Computed values

## (0001) SiSn surface in P-6m2, H-terminated 7.0 Å slab
DFT-PBEsol results
calculated smallest direct gap: 0.460 eV

## SnSSe in C2/m, isolated sheet, 2 layers thick
r2SCAN+D3(BJ) results
calculated smallest direct gap: 1.419 eV

## (010) yttria surface in Pbcn, 8.7 Å thick film
DFT-PBE results
calculated smallest direct gap: 2.715 eV
measured: bulk Y2O3 (bixbyite, Ia-3): band gap 5.5 eV

## beta-MoSi2 in P6222
PW91 results
remark: doubtful: the gap is so narrow that the bands may be crossed or inverted
calculated smallest direct gap: 0.534 eV

## (11-20) CuPt-ordered In2PAs surface, 4.2 Å thick film
HSE06@PBE results
calculated smallest direct gap: 2.332 eV

## SnGeSSe3 in Cm, isolated sheet, 2 layers thick
HSE06@PBE results
calculated smallest direct gap: 0.943 eV

## InAl3AsBi3 in Cm, (010) surface, 4.4 Å film
r2SCAN+rVV10 results
calculated smallest direct gap: 1.708 eV

## (11-20) BeZnSe2 surface in P3m1, 7.7 Å thick film
GLLB-SC results
calculated smallest direct gap: 4.330 eV

## GaAlN2 in P3m1
HSE06@PBE results
calculated smallest direct gap: 4.101 eV

## C in Fd-3m, (111) surface, 14.4 Å film, hydrogen-capped
DFT (LDA) results
calculated smallest direct gap: 2.771 eV
measured: bulk C (Fd-3m): smallest direct gap 7.3 eV (ultraviolet reflectance with Kramers-Kronig analysis)

## Cd2ZnS2Se in Imm2
HSE06@PBE results
calculated smallest direct gap: 2.082 eV

## hafnium titanate in C2/m
DFT-r2SCAN results
calculated smallest direct gap: 3.828 eV

## 1T-HfSe2 in P-3m1, sheet, 5 layers
PBE0@PBE results
calculated smallest direct gap: 3.014 eV
measured: bulk HfSe2 (1T, P-3m1): smallest direct gap 2.02 eV (reflectivity)

## (0001) alpha-quartz silicon dioxide surface in P3121, 12.7 Å thick film
LAK results
calculated smallest direct gap: 4.315 eV
measured: bulk SiO2 (P42/mnm): optical gap 8.75 eV (single crystal, 290 K, optical absorption threshold)

## Bi2Te3 in R-3m, sheet, 1 layer
PBE+rVV10L results
calculated smallest direct gap: 1.261 eV
measured: bulk Bi2Te3 (R-3m): smallest direct gap 0.18 eV

## wurtzite AlP in P63mc, (10-10) surface, 13.3 Å film
GLLB-SC results
calculated smallest direct gap: 3.272 eV
measured: bulk AlP (F-43m): smallest direct gap 3.62 eV

## (10-10) indium(III) nitride surface, 12.4 Å thick film
DFT-PBEsol results
calculated smallest direct gap: 0.284 eV
measured: bulk InN (P63mc): band gap 0.7 eV (approximate)

## (11-20) LiAgCl2 surface in R3m, 6.0 Å thick film
DFT-HSE06 results
calculated smallest direct gap: 4.464 eV

## titania(B)
DFT-PBEsol results
calculated smallest direct gap: 2.959 eV
measured: TiO2 (anatase, I41/amd): smallest direct gap 3.98 eV (experiment quoted from earlier work)

## SbOBr in P4/nmm, sheet, 1 layer
LDA (VWN) results
calculated smallest direct gap: 2.689 eV

## In2SbBi in R3m, (11-20) surface, 9.5 Å film
DFT-HSE06 results
calculated smallest direct gap: 0.825 eV

## (11-20) Ga2AlN3 surface in P3m1, 7.9 Å thick film
HSE06@PBE results
calculated smallest direct gap: 3.080 eV
measured: Ga2AlN3 (alloy, P63mc): band gap 4.09 eV (film, photoluminescence peak)

## (11-20) CsLiS surface in P63/mmc, 8.5 Å thick film
DFT-PBE results
calculated smallest direct gap: 2.071 eV

## AlN, (110) film, about 11 Å thick, with Sc for the outermost Al
DFT-PBE results
calculated smallest direct gap: 1.739 eV